Calculated properties

Hf2CSe [P63/mmc] by r²SCAN+rVV10 → bulk modulus K 173 GPa
Hf5 N5 Sc1 [C2/m, No. 12] by LDA → bulk modulus K 256 GPa
wurtzite AlN [P63mc, No. 186] by r²SCAN+rVV10 → bulk modulus K 212 GPa; vs observed: bulk modulus 211 GPa
MgWO4 [C2/m] by r²SCAN → bulk modulus K 94 GPa; vs observed: MgWO4 (wolframite, P2/c): bulk modulus 160 GPa (powder, high-pressure x-ray diffraction)
orthorhombic perovskite HoGaO3 by r²SCAN+U → bulk modulus K 206 GPa
Al4 Ge1 O8 [C2/m, No. 12] by r²SCAN → bulk modulus K 193 GPa
Ba2 O7 Si2 Zn1 [C2/c, No. 15] by r²SCAN+rVV10 → bulk modulus K 88 GPa
B1 Sc4 Se3 [Cmmm, No. 65] by r²SCAN → bulk modulus K 91 GPa
Ba3 O4 P2 Se4 [P-1, No. 2] by r²SCAN → bulk modulus K 36 GPa
Li1 Mn3 O6 [I41/amd, No. 141] by r²SCAN → bulk modulus K 125 GPa
Cu3 O4 Si1 [Cccm, No. 66] by r²SCAN+U+rVV10 → bulk modulus K 107 GPa
Ca2 Ga1 Pt2 [C2/c, No. 15] by LDA → bulk modulus K 91 GPa